DFT results

When Pnma YF3(010) on P21/c Ba2TiO4(10-1) is calculated with r2SCAN+rVV10 with HSE06 band edges, the E_v(YF₃) - E_v(Ba₂TiO₄) is -3.19 eV and the E_c(YF₃) - E_c(Ba₂TiO₄) is 1.35 eV.
We ran r2SCAN+rVV10 with HSE06 band edges on a Ta₂N(112̄1̄) contact to ZnTe(110) (remark: this method failed a lab check: a barrier's change between two metals on one substrate) and found that its n-type SBH is 0.910 eV and its p-type SBH is 1.12 eV.
When a BaMg₂Bi₂(101̄1)/SrZn₂P₂(101̄1) stack is calculated with r2SCAN+rVV10, the work per unit area to separate the interface into two free surfaces is 0.668 J/m2, the minimum distance across the interface d_min is 2.62 Å and the potential step due to the interface dipole is 0.0892 eV.
When TiRu (P6̄m2, hexagonal) (without spin polarization) is calculated with DFT (r2SCAN), the cell volume per atom is 15.0 Å³ per atom. When TiRu (Pm-3m) is measured, the volume is 14.42 Å³/atom (diffraction).
We ran r2SCAN+rVV10 on an Ar(110)/BaMgF₄(010) stack and found that its work per unit area to separate the interface into two free surfaces is 0.120 J/m2, its minimum distance across the interface d_min is 3.29 Å and its potential step due to the interface dipole is -0.101 eV.
We ran r2SCAN+rVV10 with HSE06 band edges on a ScPt₃(100) contact to RbCaF₃(100) (remark: this method failed a lab check: a barrier's change between two metals on one substrate) and found that its n-type SBH is 2.06 eV and its p-type SBH is 6.66 eV.
When a Hf₂Si(101)/Zn₂SnO₄(100) [spinel (110)] stack is calculated with r2SCAN+rVV10, the minimum distance across the interface d_min is 1.79 Å and the potential step due to the interface dipole is -1.25 eV.
We ran r2SCAN+rVV10 on a CrGeTe₃(0001)/ZrSiO₄(100) stack and found that its work per unit area to separate the interface into two free surfaces is 0.351 J/m2, its minimum distance across the interface d_min is 3.19 Å and its potential step due to the interface dipole is -0.0144 eV.
When MgS0.25Se0.625Te0.125/Hg0.5625Cd0.4375S on InP(001) is calculated with HSE06+SOC, the E_c(Hg₀.₅₆₂₅Cd₀.₄₃₇₅S) - E_c(MgS₀.₂₅Se₀.₆₂₅Te₀.₁₂₅) is -1.86 eV, the E_v(MgS₀.₂₅Se₀.₆₂₅Te₀.₁₂₅) - E_v(Hg₀.₅₆₂₅Cd₀.₄₃₇₅S) is -0.221 eV, the calculated band gap of MgS₀.₂₅Se₀.₆₂₅Te₀.₁₂₅ is 3.12 eV and the calculated band gap of Hg₀.₅₆₂₅Cd₀.₄₃₇₅S is 1.04 eV.
We ran r2SCAN+rVV10 with HSE06 band edges on P₂O₅(100) deposited on Sr₄P₂O(001) and found that its E_v(P₂O₅) - E_v(Sr₄P₂O) is -6.73 eV and its E_c(P₂O₅) - E_c(Sr₄P₂O) is -1.03 eV.
When a SrZn₂P₂(101̄1)/ZnO(101̄0) stack is calculated with r2SCAN+rVV10, the work per unit area to separate the interface into two free surfaces is 1.13 J/m2, the minimum distance across the interface d_min is 2.00 Å and the potential step due to the interface dipole is -0.743 eV.
When a Ni₃B(001)/tetragonal ZrO₂(101) stack is calculated with r2SCAN+rVV10, the minimum distance across the interface d_min is 1.92 Å and the potential step due to the interface dipole is 0.619 eV.
When P63/mmc Ta4AlC3(0001) on P-43m Cu3NbS4(110) is calculated with r2SCAN+rVV10, the minimum distance across the interface d_min is 2.50 Å and the potential step due to the interface dipole is -0.746 eV.
We ran r2SCAN+rVV10 on an Al(100)/BaS(100) stack and found that its minimum distance across the interface d_min is 2.46 Å and its potential step due to the interface dipole is 1.97 eV.
We ran DFT (r2SCAN) on Lu2Ni5B4 (C2/m) (remark: the crystal is unstable) and found that its energy released on reaction with solid Cu is 0.81 eV per Cu atom.
When an Ag(100) contact to Ca₄Al₆O₁₃(100) is calculated with r2SCAN+rVV10 with HSE06 band edges (remark: this method failed a lab check: a barrier's change between two metals on one substrate), the n-type SBH is 1.40 eV and the p-type SBH is 4.20 eV.
We ran r2SCAN+rVV10 with HSE06 band edges on I-42d CuAlSe2(110) on F-43m ScPtSb(110) and found that its E_v(CuAlSe₂) - E_v(ScPtSb) is -1.30 eV and its E_c(CuAlSe₂) - E_c(ScPtSb) is 0.232 eV.
We ran r2SCAN+rVV10 on a Bi₂SiO₅(100)/Al₆Ge₅(101̄1) stack and found that its minimum distance across the interface d_min is 1.74 Å and its potential step due to the interface dipole is -0.842 eV.
When a PdCoO₂(011̄2)/ScNiSb(110) stack is calculated with r2SCAN+rVV10 (remark: this method failed a lab check: work of separation), the work per unit area to separate the interface into two free surfaces is 2.84 J/m2.
When HfSe₃(001) deposited on RbNdO₂(101̄4) is calculated with r2SCAN+rVV10 with HSE06 band edges (remark: 4f levels left out), the E_v(HfSe₃) - E_v(RbNdO₂) is 0.418 eV and the E_c(HfSe₃) - E_c(RbNdO₂) is -3.54 eV.
We ran DFT (r2SCAN) on NiGe on AlSb(110) and found that its interface energy per unit area is 0.793 J/m2.
We ran r2SCAN+rVV10 on a CdCN₂(112̄0)/MgO(100) stack and found that its work per unit area to separate the interface into two free surfaces is 0.812 J/m2, its minimum distance across the interface d_min is 2.28 Å and its potential step due to the interface dipole is 0.358 eV.
When an YP(100) contact to Rb₂HgO₂(001) is calculated with r2SCAN+rVV10 with HSE06 band edges (remark: this method failed a lab check: a barrier's change between two metals on one substrate), the n-type SBH is 0.188 eV and the p-type SBH is 3.20 eV.
When ScAlN₂(100) [wurtzite (11-20)] deposited on AgInTe₂(110) is calculated with r2SCAN+rVV10 with HSE06 band edges, the E_v(ScAlN₂) - E_v(AgInTe₂) is -0.705 eV and the E_c(ScAlN₂) - E_c(AgInTe₂) is 2.71 eV.
When 1L WSSe (Se side down) on a PdBi₂ electrode is calculated with r2SCAN+rVV10, the unrelaxed work of adhesion is 0.331 J/m2, the sheet-to-surface distance is 3.62 Å, the work function Φ of the contact is 3.81 eV and the sheet-induced vacuum level shift is 0.861 eV.
When Pnma LaYO3(100) on I-42d MgGeP2(001), fit 2 is calculated with r2SCAN+rVV10 with HSE06 band edges, the E_v(LaYO₃) - E_v(MgGeP₂) is -2.35 eV and the E_c(LaYO₃) - E_c(MgGeP₂) is 1.92 eV.
When BaO(100) deposited on FeSi(100) is calculated with r2SCAN+rVV10 with HSE06 band edges, the E_v(BaO) - E_v(FeSi) is -1.78 eV and the E_c(BaO) - E_c(FeSi) is -0.00931 eV.
When an IrGe(101)/InSe(0001) [P6₃/mmc] stack is calculated with r2SCAN+rVV10 (remark: this method failed a lab check: work of separation), the work per unit area to separate the interface into two free surfaces is 0.384 J/m2.
When a CuAl(101̄)/In₄Sn₃O₁₂(001) stack is calculated with r2SCAN+rVV10, the minimum distance across the interface d_min is 1.77 Å and the potential step due to the interface dipole is -0.0778 eV.
We ran r2SCAN with hybrid band edges on GaN with an a-Zr₀.₆Al₀.₄O₁.₅₄N₀.₁₇ overlayer (remark: a learned potential made the glass) and found that its E_v(GaN) - E_v(Zr₀.₆Al₀.₄O₁.₅₄N₀.₁₇) is 0.642 eV.
When ThCo2As2 (P4/nmm) is calculated with DFT (r2SCAN) (remark: the magnetic order is undecided), the magnetic moment per atom is 0.00 μ_B/atom.
We ran r2SCAN+rVV10 on Fe(110) deposited on S-terminated Ti₂SC(0001) and found that its reversible work per unit area to separate the interface into two free surfaces is 2.94 J/m2, its W_adh (upper limit 2 × metal surface energy) is 2.94 J/m2, its Young contact angle θ_Y is 88.1 degrees and its separation between the metal and substrate slabs is 1.95 Å.